DFT results

With hybrid DFT (HSE06), we obtain for Sc7InN8 (P4/mmm) a lattice constant a of 3.186 Å, a lattice constant c of 18.07 Å, a density of 4.902 g/cm³ and a mean distance to the nearest neighbour of 2.235 Å.
With DFT (r2SCAN), we obtain for BiMg2Na3O6 (C2/m, No. 12) a lattice constant a of 5.426 Å, a lattice constant b of 9.402 Å, a lattice constant c of 5.700 Å, a density of 5.086 g/cm³, a mean distance to the nearest neighbour of 2.188 Å and a β of the conventional cell of 108.4 °.
Calculations on CuLa3Se7Sn (P63, No. 173) (+2.4% biaxial strain in the (0001) plane) with DFT (r2SCAN) yield a lattice constant a of 11.03 Å, a lattice constant c of 6.212 Å, a density of 5.845 g/cm³, a mean distance to the nearest neighbour of 2.603 Å, a shortest distance from Sn to its first shell of neighbours of 2.480 Å and a longest distance from Sn to its first shell of neighbours of 2.547 Å. Measurements on unstrained CuLa3Se7Sn (hexagonal, P63) find a = 10.721, c = 6.277 Å and a density of 6.1208 g/cm³ (calculated from X-ray cell).
Calculations on Br6PdSe2 (P-1, No. 2) (at 4 GPa) with r2SCAN+D3(BJ) yield a lattice constant a of 3.926 Å, a lattice constant b of 7.274 Å, a lattice constant c of 8.557 Å, a density of 5.370 g/cm³ and a mean distance to the nearest neighbour of 2.361 Å.
With DFT (r2SCAN), we obtain for In4Al2PSb5 (P3m1) (+1.5% biaxial strain in the (0001) plane) a lattice constant a of 4.518 Å, a lattice constant c of 21.95 Å, a density of 4.934 g/cm³, a mean distance to the nearest neighbour of 2.719 Å, a shortest distance from In to its first shell of neighbours of 2.576 Å and a longest distance from In to its first shell of neighbours of 2.847 Å.
Calculations on AuCoNa2O4 (Cm, No. 8) (+1.5% biaxial strain in the (100) plane) with hybrid DFT (HSE06) yield a lattice constant a of 5.631 Å, a lattice constant b of 3.729 Å, a lattice constant c of 11.24 Å, a density of 5.149 g/cm³, a mean distance to the nearest neighbour of 1.986 Å and a shortest distance from Na to its first shell of neighbours of 2.345 Å.
With DFT (r2SCAN), we obtain for PdPt (Pmmn, No. 59) a lattice constant a of 2.768 Å, a lattice constant b of 3.926 Å, a lattice constant c of 5.563 Å, a density of 16.56 g/cm³ and a mean distance to the nearest neighbour of 2.768 Å.
With DFT (r2SCAN), we obtain for Ag2Al2SSe3 (C2, No. 5) (+1.2% uniaxial strain along [100]) a lattice constant a of 12.37 Å, a lattice constant b of 5.948 Å, a lattice constant c of 5.865 Å, a density of 4.709 g/cm³, a mean distance to the nearest neighbour of 2.388 Å and a shortest distance from S to its first shell of neighbours of 2.275 Å.
With DFT (r2SCAN), we obtain for Sc4Zr (I4/m) a lattice constant a of 7.296 Å, a lattice constant c of 4.584 Å, a density of 3.689 g/cm³ and a mean distance to the nearest neighbour of 3.207 Å.
Calculations on Au2LuO6Sc (P2/m, No. 10) (+3% biaxial strain in the (100) plane) with DFT (r2SCAN) yield a lattice constant a of 6.363 Å, a lattice constant b of 3.325 Å, a lattice constant c of 6.800 Å, a density of 8.401 g/cm³, a mean distance to the nearest neighbour of 2.048 Å and a shortest distance from O to its first shell of neighbours of 1.968 Å.
Calculations on Ga2Al5As2Sb5 (R3m) (+2.4% uniaxial strain along [0001]) with hybrid DFT (HSE06) yield a lattice constant a of 4.240 Å, a lattice constant c of 74.89 Å, a density of 4.413 g/cm³, a mean distance to the nearest neighbour of 2.589 Å, a shortest distance from Ga to its first shell of neighbours of 2.504 Å and a longest distance from Ga to its first shell of neighbours of 2.685 Å.
Calculations on cadmium germanium diarsenide (CdGeAs2) (C2, No. 5) with DFT (r2SCAN) yield a lattice constant a of 5.753 Å, a lattice constant b of 5.748 Å, a lattice constant c of 6.139 Å, a density of 5.479 g/cm³, a mean distance to the nearest neighbour of 2.516 Å and a mean distance from Cd to its 4 nearest neighbours of 2.614 Å. In experiments on CdGeAs2 (chalcopyrite, I-42d), the density is 5.6 g/cm³ (298 K, crystalline).
With DFT (r2SCAN), we obtain for Cl6CsInSr (P312, No. 149) a lattice constant a of 7.164 Å, a lattice constant c of 7.544 Å, a density of 2.714 g/cm³ and a mean distance to the nearest neighbour of 2.687 Å.
Calculations on eta-N2Ti3 (at 5 GPa) with DFT (r2SCAN) yield a lattice constant a of 2.975 Å, a lattice constant c of 21.35 Å, a density of 5.225 g/cm³, a mean distance to the nearest neighbour of 2.079 Å, a shortest distance from N to its first shell of neighbours of 2.070 Å and a longest distance from N to its first shell of neighbours of 2.113 Å.
Calculations on C2F6O3 (P-1, No. 2) (at 6 GPa) with r2SCAN+D3(BJ) yield a lattice constant a of 4.386 Å, a lattice constant b of 6.847 Å, a lattice constant c of 7.159 Å, a density of 2.940 g/cm³, a mean distance to the nearest neighbour of 1.340 Å and a shortest distance from O to its first shell of neighbours of 1.382 Å.
Calculations on beta-cristobalite silicon(IV) oxide (I-42d, No. 122) with DFT (r2SCAN) yield a lattice constant a of 4.962 Å, a lattice constant c of 7.325 Å, a density of 2.213 g/cm³, a mean distance to the nearest neighbour of 1.613 Å and a mean distance from Si to its 4 nearest neighbours of 1.613 Å. Experiment gives it a = 5.07, c = 7.17 Å (β-cristobalite). Experiment gives SiO2 (hexagonal) a density of 2650 kg/m³ (298 K).
Calculations on orthorhombic copper metagermanate (-1.5% uniaxial strain along [010]) with r2SCAN+D3(BJ) (remark: not the ground state) yield a lattice constant a of 8.297 Å, a lattice constant b of 2.893 Å, a lattice constant c of 4.866 Å, a density of 5.237 g/cm³, a mean distance to the nearest neighbour of 1.784 Å and a shortest distance from O to its first shell of neighbours of 1.743 Å. Experiment gives CuGeO3 (orthorhombic uniform (undistorted) phase, Pmma) a = 4.81, b = 8.47, c = 2.941 Å (300 K, Pbmm setting, diffraction, on the paper's own axes). Experiment gives unstrained CuGeO3 (Pmma) a density of 5.11 g/cm³.
Calculations on Br2Cl2Cs2Pt (Pmm2, No. 25) (-1% biaxial strain in the (001) plane) with DFT (r2SCAN) yield a lattice constant a of 4.792 Å, a lattice constant b of 7.519 Å, a lattice constant c of 7.640 Å, a density of 4.173 g/cm³, a mean distance to the nearest neighbour of 2.708 Å and a shortest distance from Cs to its first shell of neighbours of 3.534 Å.
With DFT (r2SCAN), we obtain for NbSi2Ti2 (P4/mbm, No. 127) a lattice constant a of 6.701 Å, a lattice constant c of 3.416 Å, a density of 5.300 g/cm³ and a mean distance to the nearest neighbour of 2.506 Å.
Calculations on Ti3Ga (Pm-3n) with DFT (r2SCAN) yield a lattice constant a of 5.057 Å, a density of 5.477 g/cm³ and a mean distance to the nearest neighbour of 2.603 Å.
Calculations on hexagonal LiO (P63/mmc) (+2% biaxial strain in the (11-20) plane) with DFT (r2SCAN) yield a lattice constant a of 3.153 Å, a lattice constant c of 7.747 Å, a density of 2.317 g/cm³, a mean distance to the nearest neighbour of 1.789 Å, a shortest distance from O to its first shell of neighbours of 1.532 Å and a longest distance from O to its first shell of neighbours of 1.532 Å. Experiment gives unstrained LiO (P63/mmc) a density of 2.26 g/cm³. Experiment gives unstrained LiO (P63/mmc) a = 3.164, c = 7.724 Å (diffraction).
Calculations on As3Ga2In2P (R3m, No. 160) (at 2 GPa) with DFT (r2SCAN) yield a lattice constant a of 4.082 Å, a lattice constant c of 40.31 Å, a density of 5.352 g/cm³, a mean distance to the nearest neighbour of 2.464 Å, a shortest distance from In to its first shell of neighbours of 2.535 Å and a longest distance from In to its first shell of neighbours of 2.613 Å.
With DFT (r2SCAN), we obtain for BaCaMgTe3 (Cmcm, No. 63) a lattice constant a of 4.623 Å, a lattice constant b of 15.33 Å, a lattice constant c of 11.85 Å, a density of 4.625 g/cm³, a mean distance to the nearest neighbour of 2.973 Å and a shortest distance from Ba to its first shell of neighbours of 3.555 Å.
With DFT (PBEsol), we obtain for Co5NbTi4 (P4/mmm, No. 123) a lattice constant a of 2.888 Å, a lattice constant c of 15.39 Å, a density of 7.489 g/cm³ and a mean distance to the nearest neighbour of 2.521 Å.
With DFT (r2SCAN), we obtain for GaAl3N3As (Cm) (at 2 GPa) a lattice constant a of 12.26 Å, a lattice constant b of 3.315 Å, a lattice constant c of 5.784 Å, a density of 4.232 g/cm³, a mean distance to the nearest neighbour of 1.965 Å and a shortest distance from N to its first shell of neighbours of 1.886 Å.
With DFT (r2SCAN), we obtain for cotunnite (plumbous chloride) (at 4 GPa) a lattice constant a of 7.343 Å, a lattice constant b of 4.435 Å, a lattice constant c of 8.862 Å, a density of 6.401 g/cm³, a mean distance to the nearest neighbour of 2.868 Å and a shortest distance from Pb to its first shell of neighbours of 2.851 Å. In the lab, PbCl2 (Pnma) shows a = 7.605 Å (compiled crystal data, on the paper's own axes). In the lab, PbCl2 (cotunnite, Pnma) at ambient pressure shows a density of 5.85 g/cm³.
With DFT (r2SCAN), we obtain for CaFMgO4P (C2/c, No. 15) a lattice constant a of 6.517 Å, a lattice constant b of 8.733 Å, a lattice constant c of 6.917 Å, a density of 3.256 g/cm³, a mean distance to the nearest neighbour of 1.713 Å and a β of the conventional cell of 112.5 °. As measured, CaFMgO4P (C2/c) has a density of 3.27 g/cm³ (isokite).
Calculations on GeSi5 (Imm2, No. 44) with DFT (r2SCAN) yield a lattice constant a of 3.872 Å, a lattice constant b of 11.61 Å, a lattice constant c of 5.471 Å, a density of 2.877 g/cm³, a mean distance to the nearest neighbour of 2.360 Å and a shortest distance from Ge to its first shell of neighbours of 2.391 Å.
With DFT (PBEsol), we obtain for Zr8Fe3Ni (P422) a lattice constant a of 6.223 Å, a lattice constant c of 5.573 Å, a density of 7.356 g/cm³ and a mean distance to the nearest neighbour of 2.665 Å.
Calculations on Rb2ScSe4Y (P2/m, No. 10) (+2.4% uniaxial strain along [001]) with DFT (r2SCAN) yield a lattice constant a of 7.107 Å, a lattice constant b of 4.118 Å, a lattice constant c of 8.468 Å, a density of 4.358 g/cm³, a mean distance to the nearest neighbour of 2.953 Å and a shortest distance from Sc to its first shell of neighbours of 2.776 Å.
With DFT (r2SCAN), we obtain for ordered Sn0.6Si0.4 (Imm2, No. 44) a lattice constant a of 4.301 Å, a lattice constant b of 4.327 Å, a lattice constant c of 30.77 Å, a density of 4.782 g/cm³, a mean distance to the nearest neighbour of 2.604 Å and a shortest distance from Si to its first shell of neighbours of 2.477 Å.
With r2SCAN+rVV10, we obtain for 2H-plumbous iodide (P-3m1, No. 164) a lattice constant a of 4.568 Å, a lattice constant c of 7.066 Å, a density of 5.996 g/cm³ and a mean distance to the nearest neighbour of 3.240 Å. In experiments on PbI2 (P-3m1), a = 4.55 Å (CdI2 type (C6)) and the density is 6.16 g/cm³ (hexagonal (brucite type)).